First-principles data

We ran DFT-LDA on trigonal Sn2AuLi (space group P-3m1) (remark: doubtful: it includes the strain energy of another functional's geometry) and found that its formation energy from the elements is -0.3 eV per atom.

When Zn2NCl (space group R3m) is calculated with PET-OMat-S+D3(BJ) (machine-learned potential), the formation energy from the elements is -0.4 eV per atom.

We ran GGA-PBE on Bi_Sn in zeta′-SnAu5 (1 of 4 replaced) and found that its lattice constant a is 5.208 Å, its unit-cell parameter c is 14.77 Å, its average distance from the dopant site to its 12 nearest neighbors is 3.062 Å and its change in average atomic volume is 1.220 %.

When the (10-10) surface of Mn3Ir (space group P63/mmc) (8.9 Å film) is calculated with GGA-PBEsol (remark: doubtful), the γ_surf is 3.2 J/m2.

When C_N in α-LiH2N (with 12.5% carbon) is calculated with GGA-PBEsol, the computed widest gap in the density of states around EF is 1.353 eV and the computed energy separation between the highest filled and lowest empty states is 1.350 eV.

When the cubic RuVSi(1 1 0) surface (space group F-43m) (6.0 Å thick layer) is calculated with GGA-PBE, the vacuum work function is 3.9 eV.

We ran GGA-PBEsol on Ga substituting for Si (next to 4 Si) in SiGe (space group P-3m1) (under -1.2% of biaxial strain in the (0001) plane, 25% Ga) (remark: doubtful) and found that its unit-cell parameter c is 13.30 Å, its average distance from the dopant site to its 4 nearest neighbors is 2.437 Å and its change in average atomic volume is 2.525 %.

We ran SevenNet-0 (machine-learned potential) on cubic ThB12 (space group Fm-3m) and found that its average volume per atom is 8 Å^3/atom.

We ran PET-MAD-S 1.6 (machine-learned potential) on orthorhombic ZrSiC2 (space group Pmc21) and found that its K0 is 163 GPa.

When P substituting for Se in Al2SeS (space group P-6m2) (12.5% P) is calculated with PBE+D3(BJ) (remark: doubtful), the total magnetic moment per cell is 0.999 μB.

We ran GGA-PBE on rhombohedral AuNiMn2Sb2 (space group R3m) (remark: doubtful: it includes the strain energy of another functional's geometry) and found that its formation energy from the elements is 0.0 eV per atom.

We ran PET-OMat-S (machine-learned potential) on Al5GaN4P2 (space group P31m) and found that its K0 is 130 GPa.

When Cu_i^× in rhombohedral Bi2PbTe4 (space group R3m) (28-atom simulation cell) is calculated with rev-vdW-DF2 (remark: doubtful: the k-points may have missed a band edge, or a crossing of bands), the computed widest gap in the density of states around EF is 0.243 eV. In experiments on Bi2PbTe4 (R-3m), the band gap is 0.23 eV (an indirect gap, at 17 K, by angle-resolved photoemission, on a single crystal).

When monoclinic K2H4PN (space group Pm) is calculated with GGA-PBE, the average electron effective mass is 0.44 m_e.

When the monoclinic Mo4W3(1 1 0) surface (space group C2/m) (8.6 Å thick layer) is calculated with GGA-PBEsol, the mean distance to the closest neighbouring atom is 2.600 Å, the vertical distance between the film's topmost and bottommost nuclei is 7.605 Å and the minimum nearest-neighbour distance is 2.500 Å.

When cubic GaKCs2Cl6 (space group F-43m) is calculated with GGA-PBEsol (remark: doubtful), the hole eff. mass (directional harmonic avg.) is 3.247 m_e.

When the hexagonal CrN(11-20) surface (space group P-6m2) (5.4 Å thick layer) is calculated with r2SCAN+rVV10, the DOS within ~0.2 eV of EF is 0.730 states/eV per atom.

When the orthorhombic NiB(0 0 1) surface (space group Cmcm) (10.4 Å thick layer) is calculated with GGA-PBE, the DOS within ~0.2 eV of EF is 0.284 states/eV per atom.

We ran rVV10 on a freestanding sheet of hexagonal BN (space group P-6m2) (2-layer) (remark: doubtful) and found that its E_vac − E_CBM is 1.4 eV. In the lab, BN (cubic, F-43m) shows an electron affinity of -0.3 eV.

We ran GGA-PBE on a neutral Al-on-Y antisite in YAlSi (space group Cmcm) (36-atom cell, from the pure elements) (remark: doubtful: it includes the strain energy of another functional's geometry) and found that its defect formation energy is 3.0 eV.

We ran GGA-PBE on the tetragonal NbLaO4(0 0 1) surface (space group I41/a) (5.9 Å thick layer) and found that its mean distance to the closest neighbouring atom is 1.951 Å, its vertical distance between the film's topmost and bottommost nuclei is 4.681 Å and its minimum nearest-neighbour distance is 1.830 Å.

We ran GGA-PBE on the trigonal AlGa2P2Sb(11-20) surface (space group P3m1) (6.1 Å thick layer) and found that its E_vac − E_CBM is 4.8 eV.

When a freestanding sheet of Pb2SO is calculated with HSE06@PBE, the ionisation energy is 4.9 eV.

We ran GGA-PBE on monoclinic HfGeN2O (space group Cc) and found that its formation energy from the elements is -1.3 eV per atom.

We ran PET-OMAD-S (machine-learned potential) on Al_Sn in hexagonal SnNbS2 (space group P63/mmc) (1 of 8 replaced) and found that its ΔE_sub is 0.4 eV.

When a freestanding sheet of trigonal Mo2ZrO8 (space group P-3m1) (2-layer) is calculated with PBE+D3(BJ), the E_vac − E_CBM is 5.6 eV.

When cubic HgCdRb2F6 (space group Fm-3m) is calculated with GGA-PBEsol, the average electron effective mass is 0.40 m_e.

When Se_Mo^× in hexagonal ordered W0.5Mo0.5Se2 (space group P-6m2) (24-atom cell, μi = μi(pure element)) is calculated with rev-vdW-DF2, the defect formation energy is 5.1 eV.

We ran GGA-PBEsol on the monoclinic GeSi2N4(0 1 0) surface (space group P21/m) (7.4 Å thick layer) and found that its γ_surf is 2.6 J/m2.

When a freestanding sheet of orthorhombic CeTe3 (space group Cmcm) (1 ML) is calculated with rev-vdW-DF2, the vacuum work function is 5.0 eV.

We ran r2SCAN meta-GGA on Va_Ba^× (site 2 of 2) in orthorhombic Ti2ZrBa3O9 (space group Cmm2) (30-atom cell, μi = μi(pure element)) (remark: doubtful: it includes the strain energy of another functional's geometry) and found that its defect formation energy is 9.6 eV.

We ran r2SCAN+D3(BJ)-ATM on Va_O^× (next to 1 Al and 2 Nb) in orthorhombic NbAlO4 (space group Pbcn) (48-atom simulation cell) and found that its computed widest gap in the density of states around EF is 2.605 eV and its computed energy separation between the highest filled and lowest empty states is 0.139 eV.